Computed values

palmierite-type Ba3O8P2, shear strain of +4.5% between the [1-100] and [11-20] directions; HISS; calculated smallest direct gap 7.915 eV
Mg2HfO4 (space group Imma); SCAN0; calculated smallest direct gap 7.007 eV
ordered In0.5Al0.5N (space group Pmn21); optB86b-vdW; calculated smallest direct gap 1.097 eV; vs experimental value: In0.5Al0.5N (alloy, wurtzite, P63mc): optical gap 2.56 eV (film, sputtered on sapphire, degenerate n-type 10^20-10^21 cm-3, Burstein-Moss shifted)
GaSCl (space group P21/m), on the lattice of AlSCl; DD-RSH-CAM; calculated smallest direct gap 5.768 eV
ordered Cs0.5Rb0.5CaP (space group P4mm); TASK; calculated smallest direct gap 3.266 eV
PbTe4Zn3 (space group P-43m); HSE06; calculated smallest direct gap 1.850 eV
AsGeSe (space group Pnna); LDA; calculated smallest direct gap 1.518 eV
H3ISi (space group Pmn21), under 3 GPa pressure; r2SCAN+D3(BJ); calculated smallest direct gap 2.948 eV
Cd2Te3Zn (space group P3m1), ε_biax = -0.5% in the (0001) plane; HSE06; calculated smallest direct gap 1.549 eV; energy relative to the unstrained cell 0.402 meV/atom; mean in-plane stress, positive in tension -0.388 GPa
Br2CdClRb (space group P21/m), ε_biax = +1.5% in the (001) plane; TASK; calculated smallest direct gap 4.928 eV
CaGa2O7Sb2 (space group R32); RS-DDH; calculated smallest direct gap 5.541 eV
barium aluminum oxide (BaAl2O4) (space group Ama2); DD-RSH-CAM; calculated smallest direct gap 7.772 eV; vs experimental value: BaAl2O4 (P63): optical gap 6.5 eV (roughly, at 10 K, by ultraviolet excitation spectroscopy, on a powder)
CuGa2LiSe4 (space group I-42m), using the LiCuAl2Se4 cell parameters; HSE06; calculated smallest direct gap 1.652 eV
AsCaLaTe (space group R3m); r2SCAN; calculated smallest direct gap 1.661 eV
hafnium triselenide (HfSe3) (space group P21/m); HSE06+D3(BJ); calculated smallest direct gap 1.015 eV
high-pressure clinoenstatite (MgSiO3) (space group C2/c), -0.75% biaxial strain in the (001) plane; AM05; calculated smallest direct gap 4.828 eV; vs experimental value: unstrained MgSiO3 (enstatite, Pbca): band gap 8.8 eV (300 K, normal-incidence specular reflectance)
ordered In0.5Al0.5P0.75Sb0.25 (space group Cm); r2SCAN+SOC; calculated smallest direct gap 1.055 eV
Al7P2Sb5 (space group R3m); HISS+SOC; calculated smallest direct gap 0.989 eV
potassium fluoroselenite (KSeO2F) (space group P21/m); evGW0@r2SCAN; calculated smallest direct gap 7.579 eV
Ba2LaO6Ta (space group R-3), ε_biax = -3% in the (0001) plane; HSE06; calculated smallest direct gap 4.987 eV
Ge2Ru (space group C2/m), [100] axis strained uniaxially by -0.5%; HSE06 (remark: doubtful); calculated smallest direct gap 0.551 eV
InGa2Al3P6 (space group Pmm2); HSE06; calculated smallest direct gap 2.049 eV
ordered Sn0.5Ge0.5O (space group P4mm), (001) in-plane biaxial strain of -4.5%, no out-of-plane cell relaxation; HSE06; calculated smallest direct gap 2.466 eV
Cd3HgTe6Zn2 (space group Cm), (100) in-plane biaxial strain of +3%, no out-of-plane cell relaxation; HSE06; calculated smallest direct gap 1.083 eV; energy relative to the unstrained cell 15.70 meV/atom; mean in-plane stress, positive in tension 2.372 GPa